Simulation summary

## MgCd₂SSe₂ (Cm)
PET-OMat-S+D3(BJ) (machine-learned potential) results
atomic volume: 26.5 A^3/atom

## V₅B₆ (Cmmm), +2.4% equibiaxial strain in (001)
DFT (r2SCAN) results
atomic volume: 9.0 A^3/atom

## In₅GaSb₆ (P3m1), under an applied pressure of 6 GPa
DFT (PBEsol) results
atomic volume: 30.0 A^3/atom

## luzonite Cu₃AsS₄
DFT (r2SCAN) results
atomic volume: 18.1 A^3/atom
measured: Cu3AsS4 (Pmn21): volume = 18.46 Å³/atom (diffraction)

## NbAg3 (P4/nmm), -1% uniaxial strain along [001]
PET-OMat-S (machine-learned potential) results
atomic volume: 17.8 A^3/atom

## Y₂PdZnO₆ (R-3)
DFT (PBEsol) results
atomic volume: 11.6 A^3/atom

## Ni2SnCuIn2 (P-6m2)
PET-OMat-S (machine-learned potential) results
atomic volume: 17.7 A^3/atom

## Ba2Mg4Au2ZnCd (P4mm)
DFT (PBEsol) results
atomic volume: 25.6 A^3/atom

## ZrSi2 (P6222)
rev-vdW-DF2 results
atomic volume: 16.6 A^3/atom
measured: ZrSi2 (Cmcm): volume = 16.71 Å³/atom (diffraction)

## MgZn3Hg2Te6 (C2)
hybrid DFT (HSE06) results
atomic volume: 31.7 A^3/atom

## Sn2PtS3Se3 (P3m1), -0.5% uniaxial strain along [1-100]
r2SCAN+D3(BJ) results
atomic volume: 22.9 A^3/atom

## Sc3InGaN5 (Imm2)
hybrid DFT (HSE06) results
atomic volume: 11.3 A^3/atom

## HfTi₂Si₃ (C2/c)
PET-OMat-S (machine-learned potential) results
atomic volume: 15.8 A^3/atom

## BaSrP₂F₁₀ (Imm2)
DFT (r2SCAN) results
atomic volume: 15.9 A^3/atom

## Hf₂PtGe (P2₁/m), +1.5% equibiaxial strain in (001)
DFT (r2SCAN) results
atomic volume: 19.1 A^3/atom

## Ba3La6CoCu2 (P-31c)
r2SCAN+rVV10 results
atomic volume: 37.6 A^3/atom